Simulation summary

Measurements on Sc2O3 (Ia-3) at ambient pressure find a volume of 11.96 Å³/atom (diffraction). According to rigid-ion Morse (force field), B-type Sc2O3 [C2/m] (pressure: 3 GPa) has a volume of 11.4 Å³/atom. According to PBEsol, Ti7Ni6 [R-3m] (-0.75% biaxial strain parallel to (0001)) has a density of states within about 0.4 eV of the Fermi level of 1.188 states/eV per atom, an energy relative to the unstrained cell of 1.295 meV/atom and a mean in-plane stress, positive in tension of -2.337 GPa.